Calculated properties

## Ni₃In₂Bi in No. 191
HSE03 results
N(E) within ~0.2 eV of E_F: 0.421 states/eV per atom

## EuCa₆ in No. 148, biaxially strained by +2.4% in the (0001) plane
PBEsol results
remark: doubtful: the average over energy may be far from the value at the Fermi level itself, and can even change the other way
N(E) within ~0.2 eV of E_F: 1.417 states/eV per atom

## TiMoMgC in No. 186, at the lattice parameters of TiMoInC
r2SCAN results
N(E) within ~0.2 eV of E_F: 0.685 states/eV per atom

## Hf2TaSe4Te2 in C2/m, +1.5% shear strain between [010] and [001]
MS0 results
N(E) within ~0.2 eV of E_F: 0.363 states/eV per atom

## BaPdSn2 in Cmcm
r²SCAN+SOC results
N(E) within ~0.2 eV of E_F: 0.503 states/eV per atom

## VMoNbS₆ in No. 8
MS-B86bl results
N(E) within ~0.2 eV of E_F: 0.342 states/eV per atom

## NiAs-type NbS
r²SCAN+rVV10 results
N(E) within ~0.2 eV of E_F: 0.666 states/eV per atom
average Fermi velocity: 5.443 10⁵ m/s

## TaAgCu in No. 129, under uniaxial strain of -1% in the [100] direction
PBEsol results
N(E) within ~0.2 eV of E_F: 0.407 states/eV per atom
E_strain: 0.904 meV per atom
uniaxial stress (tension positive): -2.003 GPa

## BaMgAg₂Al in No. 119, +1% strain along [110], no Poisson relaxation
r2SCAN results
N(E) within ~0.2 eV of E_F: 0.536 states/eV per atom
E_strain: 0.399 meV per atom
uniaxial stress (tension positive): 0.576 GPa

## Ir₃Te₄ in No. 166, biaxially strained by -0.8% in the (112̄0) plane
PBEsol results
N(E) within ~0.2 eV of E_F: 0.818 states/eV per atom
E_strain: 1.022 meV per atom
average in-plane stress (tensile positive): -0.951 GPa

## GdCu2P2 in I4/mmm
PBEsol results
N(E) within ~0.2 eV of E_F: 0.339 states/eV per atom
DOS spin polarization near E_F: -4.42 %
largest local magnetic moment (spin contribution): 6.735 μB

## auricupride (AuCu₃)
rev-vdW-DF2 results
N(E) within ~0.2 eV of E_F: 0.290 states/eV per atom
G_VRH: 48.92 GPa
Young's modulus E in the Hill approximation: 132.5 GPa
elastic constant C11: 189.8 GPa
elastic constant C12: 131.5 GPa
elastic constant C44: 69.15 GPa
observed: C11 = 190.7 GPa (fcc, single crystal, ordered), C12 = 138.3 GPa (single crystal), C44 = 66.3 GPa (fcc, single crystal, ordered); AuCu3 (fcc, Fm-3m): Young's modulus = 114.74 GPa (polycrystal)

## Ag₂AuSn₄ in No. 12
r2SCAN results
N(E) within ~0.2 eV of E_F: 0.412 states/eV per atom
G_VRH: 15.94 GPa
Young's modulus E in the Hill approximation: 44.23 GPa
ν_H: 0.387
longitudinal sound velocity v_l (polycrystalline): 3.154 km/s
transverse elastic wave velocity in the polycrystal: 1.352 km/s

## Sr₂CaRuO₆ in No. 87, (001)-plane biaxial strain: -2.4%, cell clamped out of plane
r2SCAN results
N(E) within ~0.2 eV of E_F: 0.257 states/eV per atom
DOS spin polarization near E_F: 99.97 %
largest local magnetic moment (spin contribution): 1.178 μB
E_strain: 13.74 meV per atom
average in-plane stress (tensile positive): -7.311 GPa

## CrRuFeAl in F-43m
PBEsol+SOC results
N(E) within ~0.2 eV of E_F: 0.854 states/eV per atom
largest local magnetic moment (spin contribution): 1.086 μB
magnitude of the largest atomic orbital magnetic moment: 0.014 μB

## Cu₂GeS₃ in No. 44, at p = 5 GPa
PBEsol results
N(E) within ~0.2 eV of E_F: 0.080 states/eV per atom

## RuCuZn₂ in No. 123
PBEsol+SOC results
N(E) within ~0.2 eV of E_F: 0.404 states/eV per atom
average Fermi velocity: 4.393 10⁵ m/s

## BaAgF₆ in No. 166
r2SCAN results
N(E) within ~0.2 eV of E_F: 0.680 states/eV per atom

## Co₃Ni in No. 166, (0001)-plane biaxial strain: +3%, cell clamped out of plane
PBEsol results
N(E) within ~0.2 eV of E_F: 1.161 states/eV per atom
average Fermi velocity: 2.874 10⁵ m/s
DOS spin polarization near E_F: -73.58 %
largest local magnetic moment (spin contribution): 1.772 μB
E_strain: 29.70 meV per atom
average in-plane stress (tensile positive): 15.11 GPa

## Zr₃TiSe in No. 221
PBEsol results
N(E) within ~0.2 eV of E_F: 1.046 states/eV per atom

## Sc2InS in R-3m, -3% uniaxial strain along [1-100]
r²SCAN+D3(BJ)-ATM results
N(E) within ~0.2 eV of E_F: 0.481 states/eV per atom
average Fermi velocity: 4.206 10⁵ m/s
E_strain: 5.927 meV per atom
uniaxial stress (tension positive): -3.138 GPa

## MgHf₃Pt₂ in No. 123
LDA results
N(E) within ~0.2 eV of E_F: 0.805 states/eV per atom

## Pd₅Si in No. 38, at the lattice parameters of Cu₅Si
r2SCAN results
N(E) within ~0.2 eV of E_F: 0.545 states/eV per atom

## VSiO₂ in No. 166
HSE06 results
N(E) within ~0.2 eV of E_F: 0.492 states/eV per atom
average Fermi velocity: 4.490 10⁵ m/s

## Sr₂MnMoO₆ in No. 87
AM05+SOC results
remark: doubtful
N(E) within ~0.2 eV of E_F: 0.317 states/eV per atom
largest local magnetic moment (spin contribution): 2.389 μB
magnitude of the largest atomic orbital magnetic moment: 0.037 μB
observed: Sr2MnMoO6 (P21/c): ordered moment = 4.17 μB (for Mn, 1.8 K, neutron powder diffraction)

## BaPd₂As₂ in No. 12, at p = 3 GPa
r2SCAN results
remark: doubtful
N(E) within ~0.2 eV of E_F: 0.414 states/eV per atom

## W2VS4Te2 in P3m1
rev-vdW-DF2 results
N(E) within ~0.2 eV of E_F: 0.277 states/eV per atom
DOS spin polarization near E_F: -27.95 %
largest local magnetic moment (spin contribution): 0.636 μB

## Sr₄RhAg₃ in No. 166
HISS results
N(E) within ~0.2 eV of E_F: 0.434 states/eV per atom
G_VRH: 14.72 GPa
Young's modulus E in the Hill approximation: 38.23 GPa
elastic constant C11: 48.69 GPa
elastic constant C12: 24.67 GPa
elastic constant C13: 20.40 GPa

## Ti₃Mo in No. 139
rVV10 results
remark: doubtful: the average over energy may be far from the value at the Fermi level itself, and can even change the other way
N(E) within ~0.2 eV of E_F: 1.494 states/eV per atom

## Al4GaN4As in I-4m2, +3% uniaxial strain along [001], other dimensions held
r2SCAN results
N(E) within ~0.2 eV of E_F: 0.107 states/eV per atom
E_strain: 7.698 meV per atom
uniaxial stress (tension positive): 6.593 GPa

## Cs2CrClBr5 in I4mm, -2.4% biaxial strain in the (001) plane
SOGGA results
N(E) within ~0.2 eV of E_F: 0.887 states/eV per atom
DOS spin polarization near E_F: 80.04 %
largest local magnetic moment (spin contribution): 2.341 μB
E_strain: 1.261 meV per atom
average in-plane stress (tensile positive): -0.415 GPa

## BaPtN in No. 131, shear strain of +4.5% between the [100] and [001] directions
PBEsol results
N(E) within ~0.2 eV of E_F: 0.283 states/eV per atom
E_strain: 4.338 meV per atom
shearing stress (τ): 1.519 GPa